orthorhombic WHfO₅ (space group Pmma), substitutional Nb impurity at the W site (Nb_W), 1 in 4 / PET-OMAD-S (machine-learned potential) / substitutional energy: -0.29 eV
hexagonal CuCaP (space group P6₃/mmc), substitutional S impurity at the P site (S_P), 1 in 8 / DFT-PBEsol / substitutional energy: -0.10 eV
triclinic ordered YIn₀.₅Ga₀.₅AlN₃ (space group P1) / SevenNet-0 (machine-learned potential) / polycrystalline shear modulus in the Voigt-Reuss-Hill approximation: 55.35 GPa / isotropic Young's modulus in the Voigt–Reuss–Hill (VRH) scheme: 147.0 GPa / ω_max(Γ) of the simulation cell: 665.4 cm⁻¹ / excess enthalpy over a mechanical mixture of Cm YGaAlN₃ and Cm YInAlN₃: 0.970 meV/atom / Poisson's ratio (Voigt–Reuss–Hill average): 0.328 / v_L (polycrystal): 6.583 km/s
rhombohedral ordered ScIn₀.₅Al₀.₅O₃ (space group R3) / r2SCAN+rVV10 / calculated largest E_g near the Fermi energy: 4.492 eV / calculated E_LUMO − E_HOMO: 4.492 eV
monoclinic ordered W₀.₂₅Mo₀.₇₅Te₀.₅S₁.₅ (space group Pm) / rev-vdW-DF2 / mass density: 6.403 g/cm³ / average nearest-neighbor distance: 2.461 Å / a: 5.603 Å / unit-cell edge length b: 3.261 Å / c lattice constant: 13.05 Å / angle β between the conventional lattice vectors a and c: 90.09 deg
monoclinic SnSi₅C₆ (space group Cm) / DFT-PBEsol / a: 11.75 Å / unit-cell edge length b: 3.150 Å / c lattice constant: 7.531 Å / angle β between the conventional lattice vectors a and c: 105.6 deg
monoclinic ordered Cs₂Te₂.₅Se₀.₅ (space group Cm) / revPBE (remark: doubtful: it includes the strain energy of another functional's geometry) / formation energy: -0.75 eV per atom
monoclinic ordered In₀.₂₅Ga₀.₂₅Al₀.₅Sb₀.₂₅As₀.₇₅ (space group Pm) / DFT-PBEsol (remark: doubtful) / Debye characteristic temperature from elastic data: 288.4 K
cinnabar CdTe (space group P3121) / Stillinger-Weber (force field) / average volume per atom: 32.5 Å^3/atom; vs observed: CdTe (F-43m): volume 34.01 Å³/atom (diffraction)
Pt2GeSi (space group Pmn21) / PET-OMat-S (machine-learned potential) / average volume per atom: 16.1 Å^3/atom
tetragonal ScSrSi₄(100) (space group I4̄m2), 8.4 Å film / DFT-PBEsol / work function Φ: 3.41 eV
hP12-WB2 (space group P63/mmc) / rSCAN (remark: doubtful: the average over energy may be far from the value at the Fermi level itself, and can even change the other way) / average DOS within approximately ±0.4 eV of the Fermi level: 0.265 states/eV per atom
tetragonal Rh₂BaAsP(100) (space group I4mm), 5.9 Å film / PET-MAD-S 1.6 (machine-learned potential) / surface energy per unit area: 1.09 J/m2
hexagonal Ni₂P / LAK (remark: doubtful: it includes the strain energy of another functional's geometry) / formation energy: -0.42 eV per atom; vs observed: formation enthalpy -184.9 kJ/mol, or -0.6388 eV/atom (hexagonal, 298 K)
hexagonal MgB₂ / DFT-r2SCAN / average DOS within approximately ±0.4 eV of the Fermi level: 0.202 states/eV per atom
L10 HgPd / DFT (LDA) / formation energy: -0.27 eV per atom; vs observed: formation enthalpy -11.3 kcal/mol, or -0.245 eV/atom
monoclinic ordered Bi₂Se₁.₅Te₁.₅ (space group Cm), substitutional Ge impurity at the Bi site (Ge_Bi) (site 3 of 4), 1 in 12 / r2SCAN+rVV10 (remark: doubtful: the moment doesn't fit the electron count, so bands are partly filled on this k-mesh) / M_tot per cell: 0.778 Bohr magnetons / largest on-site spin moment: 0.086 Bohr magnetons
trigonal ordered Ge₀.₅SiSn₀.₅C (space group P3m1) / PET-OMat-S (machine-learned potential) / bulk modulus: 110 GPa
rhombohedral In₂ScGaO₆ (space group R3) / DFT-PBEsol / mass density: 6.254 g/cm³ / average nearest-neighbor distance: 2.032 Å / a: 5.335 Å / c lattice constant: 14.23 Å / In–neighbour distance averaged over the 6 closest atoms: 2.194 Å / Sc–neighbour distance averaged over the 6 closest atoms: 2.119 Å
orthorhombic AlGa₂NAs₂ (space group Imm2), substitutional Bi impurity at the As site (Bi_As) (next to 4 Ga), 1 in 10 / DFT-PBE / a: 3.747 Å / unit-cell edge length b: 3.879 Å / c lattice constant: 15.82 Å / ⟨d_NN⟩ (dopant site, 4-fold coordination): 2.636 Å / change in average atomic volume: 2.417 %
trigonal ordered NbS₀.₅Se₁.₅ (space group P3m1), substitutional N impurity at the S site (N_S), 1 in 4 / PBE+D2 (remark: doubtful: it includes the strain energy of another functional's geometry) / substitutional energy: 1.33 eV
monoclinic Al₉NbTaTi (space group Cm) / DFT-PBEsol / formation energy: -0.39 eV per atom
orthorhombic SnNiCu₂(100) (space group Ama2), 8.6 Å film / DFT-PBE / work function Φ: 4.56 eV
hexagonal Mo₂WNbSe₈ (space group P6̄m2), neutral W on the Mo site (W_Mo), 36-atom cell / GFN1-xTB (tight binding) / average DOS within approximately ±0.4 eV of the Fermi level: 0.294 states/eV per atom
triclinic Zn₄CdMgO₆ (space group P1), neutral F interstitial (Fᵢ), 24-atom cell, from the pure elements / SevenNet-0+D3(BJ) (machine-learned potential) / E_form: -0.79 eV
cubic ordered Sc₀.₂₅Al₀.₇₅N (space group Pm3̄m) / DFT-r2SCAN / formation energy: -1.51 eV per atom
ε-SnAg₃(100) (space group Pmmn), 4.9 Å film / DFT-PBE / average DOS within approximately ±0.2 eV of the Fermi level: 0.531 states/eV per atom
orthorhombic FeCo(100) (space group Cmmm), 8.3 Å film / MEAM (force field) / surface energy per unit area: 2.45 J/m2
monoclinic ordered BiSbTe₂.₅Se₀.₅ (space group Cm), sheet, 2 layers / PET-MAD-S 1.6+D3(BJ) (machine-learned potential) / cleavage energy: 0.37 J/m2
Sb2Se3 (space group Pnma) / DFT-HSE06 (remark: doubtful: the step to a band edge, which was taken from another method's bands, may not hold here) / calculated band gap: 1.24 eV; vs observed: band gap 1.2 eV (orthorhombic, 0 K, approximate)
trigonal AlGa₅P₆ (space group P3m1), neutral P on the Ga site (P_Ga) (site 2 of 5), 36-atom cell, from the pure elements / DFT-PBE / E_form: 2.60 eV
rhombohedral ordered Ga₀.₄Al₀.₆As₀.₈Sb₀.₂ (space group R3m) / DFT (LDA) (remark: doubtful: it includes the strain energy of another functional's geometry) / formation energy: -0.29 eV per atom